Simulation summary

- IrSn4 [Ccce], -3.6% biaxial strain in the (010) plane, other dimensions held: DFT-PBEsol (remark: doubtful) density of electronic states g(E) within roughly 0.2 eV on either side of the Fermi level 0.313 states/eV per atom
- In5P2Bi2Sb [#5], -1.5% biaxial strain in the (001) plane: PET-OMAD-S (machine-learned potential) average volume per atom 31.1 Å^3/atom
- Pb5Se5O [#12]: DFT (r2SCAN) heat of formation -0.51 eV/atom
- C2H3N [#14]: vdW-DF2 conduction-band effective mass 2.53 m_e
- Ni5AgSe [P4/mmm]: DFT-PBEsol (remark: without LO-TO splitting) top zone-centre optical mode 269 cm-1
- In4Al2Sb3As3 [#115], +2.4% biaxial strain in the (001) plane: TASK 50th-percentile optical transition energy 4.285 eV
- ordered CdS0.25Se0.75 [#156]: DFT-PBEsol a-axis lattice constant 4.262 Å, lattice constant c 13.91 Å, volumetric mass density 5.452 g/cm³, ⟨d_NN⟩ 2.593 Å
- TiTaCo3Ir [R3m]: PBEsol+DMFT maximum long-time d-shell magnetic moment in the paramagnetic phase 0.408 Bohr magnetons, maximum short-time (τ = 0) d-shell moment 1.615 Bohr magnetons, mass enhancement factor 1.456
- Li7Mn5O12 [P2/m], -2% biaxial strain in the (100) plane: DFT-PBEsol density of electronic states g(E) within roughly 0.4 eV on either side of the Fermi level 0.266 states/eV per atom, spin polarization near the Fermi level -98.04 %, largest local magnetic moment (spin contribution) 2.159 Bohr magnetons, strain energy E_s 6.536 meV atom⁻¹, average in-plane stress (σ_xx + σ_yy)/2 (tensile > 0) -6.567 GPa
- Zn3PrBi2 [#164]: PBEsol+SOC density of electronic states g(E) within roughly 0.2 eV on either side of the Fermi level 1.448 states/eV per atom, largest local magnetic moment (spin contribution) 2.056 Bohr magnetons, max. abs. orbital moment on a single atom 2.126 Bohr magnetons
- LuSeCl [#59]: DFT (LDA) (remark: doubtful) m_h* (harmonic average over directions) 0.534 m_e
- AlSiSb [#164]: DFT (r2SCAN) heat of formation 0.05 eV/atom
- BaNi2Si [#59]: DFT (r2SCAN) a-axis lattice constant 4.031 Å, unit cell dimension b 6.491 Å, lattice constant c 6.036 Å, volumetric mass density 5.947 g/cm³, ⟨d_NN⟩ 2.528 Å; vs experimental value: a = 4.068, b = 6.58, c = 5.976 Å (X-ray diffraction, on the paper's own axes)
- SrRhO6Br [#149]: SevenNet-0+D3(BJ) (machine-learned potential) heat of formation -0.90 eV/atom
- wurtzite CdSe [#186], +2.25% shear strain between [0001] and [11-20]: rev-vdW-DF2 calculated minimum direct energy gap 0.421 eV; vs experimental value: unstrained CdSe (α, P63mc): band gap 1.74 eV (298 K)
- monoclinic SrAl2O4, -1.5% biaxial strain in the (010) plane, other dimensions held: DFT (r2SCAN) ⟨d_NN⟩ 1.851 Å, shortest center-to-vertex distance in the O coordination polyhedron 1.731 Å, d_max from O to its first coordination shell 1.764 Å
- Ti3ZrNb2GeSi2 [#38]: DFT-PBEsol density of electronic states g(E) within roughly 0.2 eV on either side of the Fermi level 0.420 states/eV per atom
- Pd5Ag [#12], +2% biaxial strain in the (001) plane, other dimensions held: PET-OMat-S (machine-learned potential) strain energy E_s 12.54 meV atom⁻¹, average in-plane stress (σ_xx + σ_yy)/2 (tensile > 0) 5.902 GPa
- MgLiP [P4/nmm]: hybrid DFT (HSE06) bulk modulus 62 GPa
- WTiSn2Se8 [#12]: OFR2 (remark: doubtful: it includes the strain energy of another functional's geometry) heat of formation -0.53 eV/atom
- C2Cl4N3P [#63], +0.5% biaxial strain in the (001) plane: mBJ calculated minimum direct energy gap 4.665 eV
- K3Rb3H4Br2 [C2]: r2SCAN+D4+SOC heat of formation -0.86 eV/atom
- Y2ScGaN4 [Pmmm]: EV93 conduction-band effective mass 0.22 m_e
- GaAl5P4As2 [#8]: PET-OMAD-S+D3(BJ) (machine-learned potential) bulk modulus 82 GPa